Computed values

formula & space group & system & method & result & expt. \\
\hline
2H-tungsten disulfide & - & +3% uniaxial strain along [11-20], other dimensions held & r2SCAN+D3(BJ) & strain energy per atom 11.85 meV/atom; σ (uniaxial, tension positive) 6.911 GPa & - \\
Heusler Co2MnGa & Fm-3m & - & r2SCAN+SOC & magnetic moment 1.11 μ_B/atom & saturation moment per atom 1.012 μB (L21 full Heusler (Cu2MnAl type), magnetometry) \\